Calculated properties

Formula, Symmetry, System, Method, Remark, Highest zone-center phonon frequency [cm⁻¹], observed
BaCF, C2/m, -, PET-MAD-S 1.6 (machine-learned potential), without LO-TO splitting, 1908, -
IrCo4Al5, P4/mmm, -, GGA-PBEsol, without LO-TO splitting, 430, -
tetragonal Zn2CdHgSe4, I-42m, -, PET-OMAD-S (machine-learned potential), without LO-TO splitting, 206, -
K2MgGeS4, I-42m, -, GGA-PBEsol, without LO-TO splitting, 391, -
tetragonal AgCu2AlTe4, I-42m, -, MACE-MPA-0 (machine-learned potential), without LO-TO splitting, 281, -
tetragonal GaAl4P4As, I-4, -, GGA-PBEsol, without LO-TO splitting, 432, -
Zr3TiC2Pb2, P3m1, -, GGA-PBEsol, without LO-TO splitting, 588, -
rhombohedral Cd3HgS2Se2, R-3m, -, MACE-MPA-0 (machine-learned potential), without LO-TO splitting, 237, -
tetragonal YTiNbIr2, I-4m2, -, HSE06, without LO-TO splitting, 287, -
cubic Cr6WSi, Pm-3, -, SevenNet-0 (machine-learned potential), without LO-TO splitting, 327, -
orthorhombic C2N2Se3, Pnma, -, HSE06+D3(BJ), without LO-TO splitting, 2251, "highest zone-centre phonon = 2130 cm⁻¹ (powder, ATR FT-IR)"
In5As3S3, Pmm2, -, PET-MAD-S 1.6 (machine-learned potential), without LO-TO splitting, 364, -
triclinic BiPbF7, P-1, -, rVV10, without LO-TO splitting, 500, -
Ti5Co4Al, P4/mmm, -, GGA-PBEsol, without LO-TO splitting, 322, -
orthorhombic ordered Ta0.5Nb0.5Mo, Pmmm, -, MACE-MPA-0 (machine-learned potential), without LO-TO splitting, 233, -
rhombohedral PbCd4Se5, R3m, -, PET-OMat-S (machine-learned potential), without LO-TO splitting, 182, -
tetragonal CaAgGa3, I-4m2, -, PET-MAD-S 1.6 (machine-learned potential), without LO-TO splitting, 238, -
tetragonal LaLuAl2O6, P4/mmm, -, SevenNet-0 (machine-learned potential), without LO-TO splitting, 853, -
tetragonal Ti3Ag2, I4/mmm, -, PET-OMat-S (machine-learned potential), without LO-TO splitting, 268, -
rhombohedral V2Fe2Co3, R3m, -, SevenNet-0 (machine-learned potential), without LO-TO splitting, 351, -
tetragonal ordered Sn0.75Si0.25O2, I-42m, -, GGA-PBEsol, without LO-TO splitting, 818, -
monoclinic Mg2CrN3, C2/c, -, GGA-PBEsol, without LO-TO splitting, 780, -
Pb2SbTe2Se, Pm, -, rVV10, without LO-TO splitting, 161, -
orthorhombic Ru3PtAl4, Pmmm, -, HSE06, without LO-TO splitting, 359, -
tetragonal Sn4HgSe5, I4/m, -, PET-OMat-S (machine-learned potential), without LO-TO splitting, 118, -
COS, R3m, at 3 GPa, optB88-vdW, without LO-TO splitting, 1949, "COS (R3m): highest zone-centre phonon = 2004 cm⁻¹ (film, 65 K, infrared transmission at normal incidence)"
orthorhombic MgSbF5, Immm, -, PET-MAD-S 1.6 (machine-learned potential), without LO-TO splitting, 582, -
tetragonal Ac2HfN2Te2, I4/mmm, -, GGA-PBEsol, without LO-TO splitting, 448, -
C20H18, C2, -, PET-MAD-S 1.6+D3(BJ) (machine-learned potential), without LO-TO splitting, 3176, -
tetragonal Ag3PS4, I-42m, -, PET-OMat-S (machine-learned potential), without LO-TO splitting, 461, -
triclinic C2H6N10O2, P-1, at 4 GPa, HSE06+D3(BJ), without LO-TO splitting, 3152, -
MgHg4S5, P3m1, P3m1 order with 20% unlike pairs, SevenNet-0+D3(BJ) (machine-learned potential), without LO-TO splitting, 334, -